Computed values

At the AM05 level, Ca$_2$La$_4$CoNi$_3$ (space group Cm) ((001)-plane biaxial strain: +2%) shows a volume of 26 Å³/atom.
According to HSE06, ordered Al₀.₂₅In₀.₂₅Ga₀.₅As₀.₇₅Sb₀.₂₅ (space group #38) has a volume of 26 Å³/atom.
At the GGA-PBEsol level, Ta$_2$NiAl$_3$ (space group R$\bar{3}$m) shows a density of states within about 0.2 eV of the Fermi level of 0.520 states/eV per atom, a shear modulus (Hill average) of 126.5 GPa, a Young's modulus (Hill average) of 307.7 GPa, an elastic constant C11 of 339.0 GPa, an elastic constant C12 of 82.78 GPa and an elastic constant C13 of 103.9 GPa.
At the PET-OMat-S (machine-learned potential) level, Ti$_8$Fe$_3$Ni (space group P422) shows a volume of 15 Å³/atom.
At the r²SCAN level, Cs2ZnF4 (space group I4/mmm) shows a formation energy of -2.9 eV/atom.
At the LDA level, NaHf$_2$N$_3$ (space group P$\bar{3}$m1) (remark: doubtful: it includes the strain energy of another functional's geometry) shows a formation energy of -2.0 eV/atom.
According to TPSS, SrLaNi₂N₂ (space group P-4m2, No. 115) has a density of states within about 0.2 eV of the Fermi level of 0.511 states/eV per atom, a spin polarisation near the Fermi level of 4.64 % and a largest spin moment on one atom of 0.218 μB.
According to GLLB-SC, ordered Ga$_{0.5}$Al$_{0.5}$Sb (space group R3m) has a calculated smallest direct gap of 0.646 eV.
According to GGA-PBEsol, Ta$_4$AuIn$_3$ (space group P4/mmm) has a lowest optical phonon at the zone centre (negative if imaginary) of 40.92 cm⁻¹.
According to HSE06, Cu$_2$InGaS$_4$ (space group I$\bar{4}$) has a calculated band gap of 1.7 eV.
According to LDA, SrCaF4 (space group I41/amd) has a volume of 14 Å³/atom.
According to GGA-PBEsol, ZrNbGe$_2$Sb$_2$ (space group P4mm) ((001)-plane biaxial strain: -1%) has a lowest optical phonon at the zone centre (negative if imaginary) of 107.5 cm⁻¹.
At the GGA-PBEsol level, HfPtGa (space group P$\bar{6}$m2) shows a volume of 16 Å³/atom.
According to r²SCAN, Mg$_2$ZnCd$_2$S$_5$ (space group Imm2) has a mean electronic relative permittivity of 4.706 and a long-wavelength refractive index (mean over directions) of 2.169.
According to EAM (force field), TiTa$_4$ (space group R$\bar{3}$m) ((0001)-plane biaxial strain: -3.6%) has an energy relative to the unstrained cell of 45.62 meV/atom and a mean in-plane stress, positive in tension of -11.47 GPa.
According to GGA-PBEsol, Ti6PdPt (space group Pm-3) has a volume of 16 Å³/atom.
At the N12 level, BiPSe$_2$I$_2$ (space group Pm) shows a calculated smallest direct gap of 1.057 eV.
At the GGA-PBEsol level, alpha-zinc pyrovanadate ([010]–[100] shear strain: +1.5%) shows an energy relative to the unstrained cell of 0.220 meV/atom and a shear stress of 0.355 GPa.
At the GGA-PBEsol level, NaAgAl$_2$S$_4$ (space group I$\bar{4}$) ((001)-plane biaxial strain: -1%) shows a volume of 22 Å³/atom.
According to HSE06, La$_4$Te$_2$Se$_2$HF$_3$ (space group Cm) has a calculated band gap of 1.8 eV.
According to HSEsol, BaZnGa (space group P6$_3$/mmc) (remark: without LO-TO splitting) has a highest zone-center phonon frequency of 183 cm-1.
At the r²SCAN level, Sr3AsBr3 (space group Pm-3m) shows a lowest optical phonon at the zone centre (negative if imaginary) of 34.84 cm⁻¹, a mean electronic relative permittivity of 4.231, a long-wavelength refractive index (mean over directions) of 2.057 and a birefringence (extraordinary less ordinary index) of 0.000.
At the HSE06 level, KHI$_2$ (space group I4/mcm) shows a bulk modulus of 9 GPa.
According to HSE06, LaInSe$_2$ (space group Pmn2$_1$) has a volume of 27 Å³/atom.
At the GGA-PBEsol level, AgSn (space group P4/nmm) shows a density of 8.880 g/cm³, a mean distance to the nearest neighbour of 2.911 Å, a lattice constant a of 3.181 Å, a lattice constant c of 8.374 Å and a mean distance from the Sn site to its 12 nearest neighbours of 3.232 Å.
According to GGA-PBEsol, BePbSb2 (space group I-42d) has a volume of 29 Å³/atom.
According to HSE06+D3, Mg2Al2S2Se3 (space group P-3m1) (-4.5% uniaxial strain along [1-100], other dimensions held) has a calculated band gap of 1.9 eV.
At the rVV10 level, 1T-hafnium disulfide (space group P$\bar{3}$m1) ([1$\bar{1}$00]–[11$\bar{2}$0] shear strain: +3%) (remark: without LO-TO splitting) shows a highest zone-center phonon frequency of 323 cm-1. Measurements on unstrained HfS2 (P-3m1) find a highest zone-centre phonon of 338 cm⁻¹ (Raman at room temperature).
At the MS1 level, A-lanthanum oxide (-1.5% uniaxial deformation along [11$\bar{2}$0]) shows a calculated smallest direct gap of 4.371 eV. When La2O3 (C-form, Ia-3) is measured, the optical gap is 5.6 eV (film, onset of strong absorption, UV absorption edge).
According to LAK, CsKAgSb (space group Ama2) has a calculated band gap of 1.5 eV.
According to r2SCANh, LuAuSSe (space group R$\bar{3}$m) (keeping the LuAgSSe lattice) has a calculated band gap of 1.7 eV.
According to LDA, LaScGa$_2$ (space group P4/mmm) has a formation energy of -0.6 eV/atom.